Computed values

As measured, unstrained Cu2ZnSnS4 (I-4) has a volume of 20.02 Å³/atom (293 K, diffraction). Calculations on primitive-mixed CuAu CZTS (-3.6% biaxial strain in the (001) plane) with r²SCAN yield a V/N of 19.2 Å³ per atom.
Experimentally, unstrained PbSe (Fm-3m) has a volume of 28.45 Å³/atom (120 K, diffraction). With PET-OMAD-S (machine-learned potential), we obtain for rock salt lead selenide (-2.4% uniaxial strain along [111]) a V/N of 28.3 Å³ per atom.
With mBEEF, we obtain for tetragonal WGe2 (tungsten digermanide) (I4/mmm) a V/N of 14.7 Å³ per atom.
With GGA-PBEsol, we obtain for Ti2NiH2 (I4/mmm) a V/N of 9.4 Å³ per atom.
Calculations on cubic Ni3SnN (Pm-3m) with optB88-vdW yield a V/N of 12.1 Å³ per atom.
Calculations on trigonal MgZn2O3 (P3m1) with vdW-DF-C09 yield a V/N of 12.0 Å³ per atom.
With GGA-PBEsol, we obtain for NbMo2 (Cmcm) a V/N of 16.0 Å³ per atom.
In the lab, unstrained CdTe (F-43m) shows a volume of 34.01 Å³/atom (diffraction). Calculations on zinc blende cadmium telluride (+3% uniaxial strain along [110]) with PBEsol+D3(BJ) yield a V/N of 33.3 Å³ per atom.
Calculations on Pt2Mo-type MoNi2 with r²SCAN yield a V/N of 12.0 Å³ per atom.
Measurements on Sb2O3 (Fd-3m) find a volume of 17.17 Å³/atom (diffraction). With GGA-PBEsol, we obtain for monoclinic Sb2O3 (antimony trioxide) (P21/c) (remark: doubtful) a V/N of 16.4 Å³ per atom.
With r²SCAN, we obtain for rhombohedral CdGa4Bi4O (R3m) a V/N of 28.8 Å³ per atom.
With GGA-PBEsol, we obtain for tetragonal Ti4Mo (I4/m) a V/N of 16.2 Å³ per atom.
With BEEF-vdW, we obtain for rhombohedral Pb3Hg2SSe4 (R3m) a V/N of 36.5 Å³ per atom.
With optPBE-vdW, we obtain for rhombohedral Ga4AsBi3 (R3m) a V/N of 31.4 Å³ per atom.
With r2SCAN+D3(BJ), we obtain for rhombohedral SrCdAsI (R-3m) (-2% biaxial strain in the (0001) plane) a V/N of 31.4 Å³ per atom.
Calculations on orthorhombic Ti2Ta (Cmcm) with HSEsol+SOC yield a V/N of 17.1 Å³ per atom.